HfIn2Pt2 [C2/m]; hybrid DFT (HSE06); atomic volume 20.1 Å^3/atom
ScAlGe [Cmcm]; DFT (r2SCAN); atomic volume 17.9 Å^3/atom
NbWSe3Te [P3m1]; optB88-vdW; atomic volume 23.4 Å^3/atom
Zn4OS3 [Pmn21]; SevenNet-l3i5 (machine-learned potential); atomic volume 18.0 Å^3/atom
spinel GeSi2N4, at 5 GPa; DFT (r2SCAN); atomic volume 8.6 Å^3/atom
Lu2ZnIn [P4/mmm]; DFT (r2SCAN); atomic volume 22.6 Å^3/atom
KSeBiS [Cm]; AM05 (remark: doubtful: this method may have relaxed the cell to another structure than the given one); atomic volume 32.7 Å^3/atom
CsTlCu2Br2Cl2 [C2]; DFT-PBEsol; atomic volume 31.6 Å^3/atom
Ta4Nb3 [P6/mmm], -1.2% biaxial strain in the (0001) plane; r2SCAN-L; atomic volume 18.3 Å^3/atom
Be2Sn2P3As [C2], +1.2% biaxial strain in the (001) plane; DFT-PBEsol; atomic volume 20.4 Å^3/atom
BaZn2O3 [Immm]; DFT-PBEsol; atomic volume 13.1 Å^3/atom
TiN [R3m]; DFT (r2SCAN); atomic volume 9.6 Å^3/atom [measured: TiN (Fm-3m): volume = 9.51 Å³/atom (diffraction)]
MgYAu2 [P63/mmc]; r2SCAN+SOC; atomic volume 20.9 Å^3/atom
CdGaSbS [R3m], -0.8% biaxial strain in the (11-20) plane; hybrid DFT (HSE06); atomic volume 27.0 Å^3/atom
Y2LuAuZn2 [P-3m1]; DFT (r2SCAN); atomic volume 22.2 Å^3/atom
zinc-blende ZnO; DFT-PBEsol; atomic volume 11.8 Å^3/atom [measured: ZnO (P63mc): volume = 11.90 Å³/atom (298 K, diffraction)]
WRu4Al3 [I4/mmm], -0.75% uniaxial strain along [100]; MACE-MPA-0 (machine-learned potential); atomic volume 13.9 Å^3/atom
Ag2CdSnSSe3 [Cm]; DFT (LDA); atomic volume 25.6 Å^3/atom
ordered Sn0.5Ge0.25Si0.25 [P-6m2]; HSE12s; atomic volume 27.8 Å^3/atom
NiSi2P3 [Imm2], +1% uniaxial strain along [100]; DFT (LDA); atomic volume 16.7 Å^3/atom
Ta2TiC3 [Immm]; DFT-PBEsol; atomic volume 10.6 Å^3/atom
In3Al3NP5 [P3m1]; hybrid DFT (HSE06); atomic volume 21.2 Å^3/atom
CoNi5 [P4/mmm]; optB88-vdW; atomic volume 10.8 Å^3/atom
LuBS3 [C2/m]; DFT (LDA); atomic volume 16.5 Å^3/atom
CsAuF6 [R-3], -2% biaxial strain in the (10-10) plane; DFT (r2SCAN); atomic volume 17.3 Å^3/atom
BaAl2B2O7 [R32]; DFT-PBEsol; atomic volume 14.8 Å^3/atom
TaZr2TiN4 [Cmmm]; DFT-PBEsol; atomic volume 10.9 Å^3/atom
Hf2InC MAX phase [P63/mmc], at 16 GPa; TPSS; atomic volume 15.9 Å^3/atom
SnPb2O6 [C2/m]; WC; atomic volume 14.0 Å^3/atom
SiTe2 [Ibam], +1.5% biaxial strain in the (001) plane; DFT (LDA); atomic volume 31.9 Å^3/atom
La4RuZn [Cmmm]; DFT (r2SCAN); atomic volume 35.3 Å^3/atom
LuScAu2O6 [P2/m], +4.5% biaxial strain in the (100) plane; optB88-vdW; atomic volume 14.6 Å^3/atom